DFT results

antimonselite (antimony(III) selenide), two-dimensional (2D) nanosheet, 1 monolayer / PBEsol+D3 / ionisation energy: 5.06 eV [experiment: Sb2Se3 (orthorhombic, Pbnm setting, Pnma): ionisation energy 5.13 eV ((100) face, XPS valence band edge and secondary electron cut-off)]